First-principles data

Compound	Space group	Case	Functional	Remark	Result	observed
CaSc₂Pd₂	#127	neutral Pdᵢ center, 30-atom supercell	PBEsol	-	density of states within about 0.4 eV of the Fermi level 0.797 states/eV per atom	-
YRhAu₂	#139	neutral Y_Au center, 36-atom supercell, elemental reference states	N12	doubtful: it includes the strain energy of another functional's geometry	formation energy -0.08 eV	-
Cu2SiS3	Fdd2	-	HSE06	-	calculated smallest direct gap 2.179 eV	Cu2SiS3 (Cc): band gap = 2.56 eV (powder)
BeZnTe₂ (010) surface	#26	t_film = 14.3 Å	HSE06	-	surface energy 0.31 J/m2	-
BaV₃O₈	#11	-	HSE06	-	calculated gap between filled and empty levels 2.799 eV; largest spin moment on one atom 0.763 μB	-
YSc₄ (110) surface	#139	t_film = 7.0 Å	r²SCAN	-	mean distance to the nearest neighbour 3.136 Å; distance between the film's outermost nuclei 4.910 Å; shortest distance between two atoms 3.041 Å	-
Sc₂CdSe₄	#141	Hf_Sc center, 1 in every 8 substituted	TASK	-	calculated widest gap near the Fermi level 1.327 eV	-
MnFe₄Pt₃Ni₂	#12	Cu_Ni center, 1 in every 6 substituted	AM05	-	density of states within about 0.4 eV of the Fermi level 0.878 states/eV per atom; spin polarisation near the Fermi level -37.48 %; net spin moment of the cell 51.47 μB; largest spin moment on one atom 3.283 μB	-
ordered W₀.₇₅Mo₀.₂₅N (010) surface	#31	t_film = 11.4 Å	r²SCAN	-	mean distance to the nearest neighbour 2.129 Å; distance between the film's outermost nuclei 9.852 Å; shortest distance between two atoms 2.072 Å	-
Fe₆CoNi₃	#99	Pt_Ni center (site 3 of 3), dopant: Pt, 16.7%	r²SCAN	-	density of states within about 0.4 eV of the Fermi level 0.740 states/eV per atom; spin polarisation near the Fermi level -62.84 %; net spin moment of the cell 41.45 μB; largest spin moment on one atom 3.022 μB	-
ZnSbI	#63	neutral Znᵢ center, 30-atom supercell	r2SCAN+D4	-	calculated widest gap near the Fermi level 0.908 eV; calculated gap between filled and empty levels 0.908 eV	-
ScWCr₄	#216	neutral V_Cr center, 24-atom supercell, elemental reference states	LDA	doubtful: it includes the strain energy of another functional's geometry	formation energy 3.35 eV	-